formula & space group & system & functional & remark & result & lab value \\
\hline
(100)-oriented Cd1 Cu2 S4 Ti1 surface & No. 121 & 13.6 Å film & PBEsol & - & E$_{vac}$ − E$_{VBM}$ 6.24 eV & - \\
tungsten diselenide & - & 2D form & PBE & - & unit-cell parameter a 3.320 Å; geometric thickness (center to center of the outermost atoms) 3.357 Å & - \\
(001)-oriented clinoenstatite-type magnesium metagermanate surface & - & 7.6 Å film & MACE-MPA-0 (machine-learned potential) & - & surface formation energy 1.21 J m-2 & - \\
C5 Si4 Ti1 & No. 160 & - & HSEsol & - & calculated largest energy gap near the Fermi level 1.574 eV; calculated energy of the lowest unoccupied state relative to the highest occupied state 1.574 eV & - \\
Cu2 Ni3 Sn2 & No. 12 & - & MACE-MPA-0 (machine-learned potential) & - & incompressibility 85 GPa & - \\
(001)-oriented FeB-type titanium monosilicide surface & No. 62 & 7.5 Å film & PBE & - & work function Φ 4.06 eV & - \\
Al3 Ga1 Ti2 Zr2 & No. 10 & - & AM05 & doubtful: it includes the strain energy of another functional's geometry & heat of formation -0.42 eV/atom & - \\
pyrochroite H$_2$MnO$_2$ & No. 164 & 2D form, 1 layer & rev-vdW-DF2 & not the ground state & E$_{vac}$ − E$_{VBM}$ 2.14 eV & - \\
BiSbSeTe2 & P2/m & sheet, 1 layer & r²SCAN+D3(BJ) & - & heat of formation -0.21 eV/atom & - \\
antimonselite (antimony selenide) & - & 2D form, 2 layers & r²SCAN+D3(BJ) & - & m$_e$* 0.20 m_e & - \\
cinnabar (mercury sulfide) & - & (10$\bar{1}$0)-oriented surface, 4.8 Å film & LDA & doubtful: a label or description may not fit the structure that was computed & calculated VBM–CBM gap 1.27 eV & bulk HgS (hexagonal, P3121): band gap 2.0 eV (300 K) \\
Mo1 Ni1 & - & film, in (110) orientation,, about 11 Å thick ({100} on the underlying cubic axes), with Pt for the outermost Ni & PBE & - & calculated VBM–CBM gap 0.00 eV & - \\
(010)-oriented lead sesquioxide surface & No. 14 & 11.5 Å film & PBE & - & mean nearest-neighbour distance 2.183 Å; vertical distance between the film's topmost and bottommost nuclei 10.80 Å; shortest interatomic distance 2.060 Å & - \\
zirconium titanate & No. 51 & - & PBEsol & - & calculated largest energy gap near the Fermi level 2.031 eV; calculated energy of the lowest unoccupied state relative to the highest occupied state 2.031 eV & ZrTiO4 (alloy, Pbcn): band gap 3.65 eV (diffuse reflectance at room temperature) \\
(110)-oriented Al3 Cu2 In1 surface & No. 42 & 6.5 Å film & PBE & doubtful & density of electronic states g(E) within roughly 0.2 eV on either side of the Fermi level 0.304 states/eV per atom & - \\
(010)-oriented Ge1 Si3 Ta2 surface & No. 38 & 7.0 Å film & PBEsol & - & work function Φ 4.23 eV & - \\
Al2 Ga1 In2 P5 & No. 8 & neutral In$_\text{i}$, 30-atom cell, from the pure elements & MACE-MPA-0 (machine-learned potential) & - & E$_{form}$ 2.74 eV & - \\
tetragonal silicon disulfide & - & - & SevenNet-0 (machine-learned potential) & - & heat of formation -0.64 eV/atom & SiS2 (Ibam): formation enthalpy -250 kJ/mol (298 K, thermochemical tables) \\
YRu2Si2 & I4/mmm & neutral Y-on-Ru antisite, 25-atom cell, from the pure elements & PBEsol & - & E$_{form}$ 3.10 eV & - \\
O8 Pb1 Zr3 & No. 65 & - & PBEsol & - & direction-averaged hole mass m$_h$ (harmonic mean) 1.844 m_e & - \\
Ba1 Hf6 O12 Sr1 & No. 160 & - & PBE & - & atomic volume 13.4 Å^3/atom & - \\
Ag2 C1 Mg2 O1 & No. 160 & under -0.8% of biaxial strain in the (0001) plane (on the ordered crystal's own axes) & PBEsol & - & density of electronic states g(E) within roughly 0.4 eV on either side of the Fermi level 0.295 states/eV per atom & - \\
S2 Se2 Sn1 Ta1 & No. 10 & 2D form, 2 layers & PBE+D3(BJ) & - & work function Φ 5.35 eV & - \\
Ge1 Hf2 O8 Si1 & No. 82 & Ta$_\text{Hf}$ (site 2 of 2), 1 in 4 & PBE & - & net magnetic moment of the simulation cell (spin only) 0.999 Bohr magnetons & - \\
diplatinum silicide & No. 157 & - & PBEsol & - & density of electronic states g(E) within roughly 0.4 eV on either side of the Fermi level 0.199 states/eV per atom & - \\
Al3 Hf4 Zr1 & No. 187 & - & PBEsol & - & atomic volume 19.5 Å^3/atom & - \\
Ge5 Pb1 Si3 Sn1 & No. 8 & - & PET-OMat-S (machine-learned potential) & - & Hill-averaged shear modulus G$_H$ 34.64 GPa; E$_{Hill}$ 85.99 GPa; highest Γ-point phonon frequency of the simulation cell 370.1 1/cm; enthalpy of mixing ΔH$_{mix}$ from the Cm end members Sn$_2$Si$_3$Ge$_5$ and Pb$_2$Si$_3$Ge$_5$ 1.096 meV per atom; Poisson's ratio ν$_H$ in the Hill approximation 0.241; longitudinal wave speed c$_L$ in a polycrystal 4.479 km/s & - \\
Mo1 S4 Ti1 & No. 187 & - & r²SCAN+D3(BJ) & - & density of electronic states g(E) within roughly 0.4 eV on either side of the Fermi level 0.172 states/eV per atom & - \\
TiMoS2Te2 & P3m1 & Ga substituting for Ti, 1 in 4 & LDA & - & density of electronic states g(E) within roughly 0.4 eV on either side of the Fermi level 0.333 states/eV per atom & - \\
δ-Pd$_2$Al$_3$ & No. 164 & Cd$_\text{Al}$ (6-fold site), 1 in 18 & PET-OMAD-S (machine-learned potential) & - & substitution energy 1.20 eV & - \\
(101)-oriented Al1 Th2 surface & No. 140 & 4.5 Å film & r²SCAN+SOC & - & work function Φ 3.23 eV & - \\
boron arsenide & No. 194 & 2D form, 1 layer & LDA & - & cleaving energy 0.17 J m-2 & - \\